Calculated properties

Calculations on PbV2SnO6 (Fm-3m) with PET-OMat-S (machine-learned potential) (remark: without LO-TO splitting) yield a highest optical phonon frequency at Γ of 705 1/cm. Calculations on ordered Si0.5Ge0.5 (P-3m1, no. 164) with GFN1-xTB (tight binding) yield a V/N of 23.1 Å^3/atom. Calculations on WGeO4 (Cmmm, no. 65) with PET-MAD-S 1.6 (machine-learned potential) (remark: without LO-TO splitting) yield a highest optical phonon frequency at Γ of 790 1/cm. Calculations on ordered Ga0.75Al0.25N (P3m1, no. 156) (-2.25% strain along the [0001] axis, no transverse cell relaxation) with GW (G0W0 from PBE) yield a theoretical E_g^dir of 3.525 eV. Experiment gives Ga0.75Al0.25N (alloy, P63mc) a band gap of 3.95 eV (film, 106 nm, 300 K, spectroscopic ellipsometry). With GGA-PBE, we obtain for Hf2Sn2PI (P4mm) a lowest ω_opt(Γ) (< 0 if imaginary) of 54.43 1/cm. With PBE+D3(BJ), we obtain for CuAlOSe (R3m) a V/N of 14.7 Å^3/atom. With SCAN, we obtain for ordered Ge0.25Si0.75O2 (C2, no. 5) ((001)-plane biaxial strain: +2.4%) an electron band mass of 0.60 m0. Calculations on ordered AgBr0.75Cl0.25 (Pm-3m, no. 221) with r²SCAN yield a formation energy per atom of -0.56 eV per atom. Calculations on AlNbO4 (aluminum niobate) (Pnc2, no. 30) with MACE-MPA-0 (machine-learned potential) (remark: without LO-TO splitting) yield a highest optical phonon frequency at Γ of 830 1/cm. Calculations on hexagonal magnesium diboride with WC yield a theoretical bandgap of 0.00 eV. Experimentally, it has a band gap of 0 eV (a metal, no gap). Calculations on ZrTiCN (P4/mmm) with MACE-MPA-0 (machine-learned potential) (remark: without LO-TO splitting) yield a highest optical phonon frequency at Γ of 509 1/cm. With GGA-PBEsol, we obtain for the lanthanum yttrium aluminum oxide LaYAl2O6 (P4/mmm, no. 123) (under an applied pressure of 20 GPa) a V/N of 9.5 Å^3/atom.